formula & space group & system & experimental value & functional & remark & result \\
\hline
titanium tin telluride (TiSnTe$_{4}$) & P3m1 & - & - & rVV10 & without LO-TO splitting & ω$_{max}$(Γ) 218 cm^-1 \\
strontium palladium selenide (Sr$_{2}$PdSe) & R$\bar{3}$m & - & - & B1WC & - & computed E$_{gap}$ 1.22 eV \\
PbGe$_{4}$C & P3m1 & - & - & DFT-LDA & - & N(E) within ~0.2 eV of E$_{F}$ 0.324 states/eV per atom \\
barium strontium zinc oxide (BaSrZn$_{4}$O$_{6}$) & C2/m & - & - & HSE06 hybrid DFT & - & computed E$_{gap}$ 2.94 eV \\
Rb2Na4Ag2S3O & Pm & - & - & HSE06 hybrid DFT & - & ΔE$_{f}$ -0.92 eV/atom \\
Fe2CoSn3 & Cmmm & - & - & SevenNet-0 (machine-learned potential) & - & Voigt–Reuss–Hill shear modulus 35.87 GPa; E$_{VRH}$ 96.55 GPa; polycrystalline Poisson's ratio ν (Hill average) 0.346; longitudinal sound velocity v$_{l}$ (polycrystalline) 4.300 km s⁻¹; v$_{t}$ (polycrystal) 2.087 km s⁻¹; θ$_{D}$ from the mean sound velocity 267.9 K \\
Ta-Ru compound Ta$_{3}$Ru & Immm & - & - & MS0 & - & volume 16.4 Å3/atom \\
FrKF2 & R-3m & - & - & DFT (PBEsol) & - & static dielectric constant κ 9.1 \\
BaSbAs & Cmmm & under 4.5 GPa & - & HSE06 hybrid DFT & - & computed E$_{gap}$ 0.00 eV \\
hafnium aluminum boride (Hf$_{3}$Al$_{2}$B$_{4}$) & R32 & uniaxial strain ∥ [1$\bar{1}$00]: +1.6% & - & HISS & - & volume 12.4 Å3/atom \\
lithium magnesium zinc nitride (Li$_{2}$MgZnN$_{2}$) & R3m & shear strain of +3% between the [11$\bar{2}$0] and [1$\bar{1}$00] directions & - & WC & - & computed minimum vertical band gap 1.353 eV \\
sodium gallate (NaGaO$_{2}$) & I$\bar{4}$2d & - & - & HSE06+BSE & - & BSE refractive index at 589 nm 1.864 \\
ordered In$_{0.4}$Ga$_{0.6}$As & I$\bar{4}$m2 & with the lattice vectors of In$_{2}$Ga$_{3}$Sb$_{5}$ & unstrained In0.4Ga0.6As (alloy, F-43m): highest zone-centre phonon = 260 cm⁻¹ (far-infrared reflectivity) & SevenNet-l3i5 (machine-learned potential) & without LO-TO splitting & ω$_{max}$(Γ) 199 cm^-1 \\
rubidium lithium oxide (Rb$_{5}$LiO$_{6}$) & Imm2 & - & - & HSE06 hybrid DFT & - & computed E$_{gap}$ 3.42 eV \\
ZrTiTa2Si2 & I4mm & - & - & PET-OMAD-S (machine-learned potential) & - & volume 17.1 Å3/atom \\
scandium(III) selenide (Sc$_{2}$Se$_{3}$) & Pnma & +3% (001) biaxial strain & - & DFT (PBEsol) & without LO-TO splitting & ω$_{max}$(Γ) 268 cm^-1 \\